Computed values

WNbS₄, 2D form
functional: PBEsol
work function: 5.96 eV

Hf₂P₂S(101̄1) in P3̄m1, slab thickness = 9.3 Å
functional: WC
work function: 3.37 eV

Pd₂Ag₃LiH₄(010) in Amm2, slab thickness = 4.6 Å
functional: PBE
work function: 4.50 eV

Ru₂GeSi(100) in P2₁, slab thickness = 14.4 Å
functional: PBE
work function: 4.56 eV

Ga₆NbTa(110) in Cmme, slab thickness = 6.9 Å
functional: PBE
work function: 4.31 eV

carbon, 2D form
functional: r²SCAN+rVV10
work function: 4.28 eV

tantalum(IV) sulfide, 2D form
functional: LDA
work function: 5.26 eV

Bi₂MnTe₄, neutral Mn-on-Bi antisite defect (Mn_{Bi}) in a sheet, 28-atom simulation cell
functional: PBEsol
remark: doubtful
work function: 4.66 eV

Ta₂HfC₃(101̄0) in P3̄m1, slab thickness = 8.3 Å
functional: revPBE
work function: 3.99 eV

Al₃Cu₂Ag(110) in P2/m, slab thickness = 7.1 Å
functional: r2SCAN
work function: 4.46 eV

NiCoSi₄(101̄0) in R3̄m, slab thickness = 4.4 Å
functional: LDA
work function: 4.72 eV

W₃V₂Ta(010) in Cmmm, slab thickness = 4.4 Å
functional: LDA
work function: 4.89 eV

Al₃Cu(111) in Pm3̄m, slab thickness = 9.0 Å
functional: LDA
work function: 4.20 eV

Ni2Cu5 in C2/m, (100) surface, 12.3 Å film
functional: r2SCAN
work function: 4.59 eV

NbFeSb in F-43m, (110) surface, 10.4 Å film
functional: r2SCAN
work function: 4.09 eV

NiAs-type titanium(II) sulfide(101̄0), slab thickness = 5.5 Å
functional: r2SCAN
work function: 3.96 eV

zuktamrurite (iron diphosphide), (010) surface, slab thickness = 16.8 Å
functional: LDA
remark: doubtful
work function: 5.43 eV

titanium disilicide, thin (001)-oriented layer, approximately 9 Å thick
functional: PBE
work function: 3.66 eV

Co₄Fe(001) in C2/m, slab thickness = 10.5 Å
functional: PBEsol
work function: 4.66 eV

MoTiN₂(112̄0) in P6̄m2, slab thickness = 7.2 Å
functional: PBE
work function: 4.04 eV

L12 Ni₃Cu(111), slab thickness = 6.0 Å
functional: r2SCAN
work function: 4.97 eV

Sn₄Pt(001) in Ccce, slab thickness = 6.4 Å
functional: rev-vdW-DF2
work function: 4.31 eV
lab value: Sn4Pt (orthorhombic Sn4Pt, Ccce): work function = 4.7 eV (film, (010) face, photoemission secondary electron cut-off)

CuNi(001) in P4/nmm, slab thickness = 14.1 Å
functional: WC
work function: 4.59 eV

VZrHfTe₆ in Cm, 2D form, 1 ML
functional: r2SCAN
work function: 5.16 eV

CoAgAl2, (110) film, about 8 Å thick (on the ordered crystal's own axes)
functional: PBEsol
work function: 4.79 eV

hexagonal close-packed nickel(0001), slab thickness = 22.1 Å
functional: LDA
work function: 5.49 eV
lab value: Ni (Fm-3m): work function = 5.04 eV

CuZrHf(100) in I4mm, slab thickness = 9.5 Å
functional: PBEsol
work function: 3.66 eV

AgMo(010) in P2₁/m, slab thickness = 12.3 Å
functional: PBEsol
work function: 4.60 eV

HfWN2 in P-6m2, (11-20) surface, 8.7 Å film
functional: LDA
work function: 4.45 eV

VRuO₄(100) in Cmmm, slab thickness = 13.0 Å
functional: PBEsol
work function: 5.35 eV

TaTiC₂(101̄0) in R3̄m, slab thickness = 3.6 Å
functional: PBE
work function: 3.72 eV

CuCdSe₂(112̄0) in R3m, slab thickness = 4.0 Å
functional: PBEsol
work function: 5.65 eV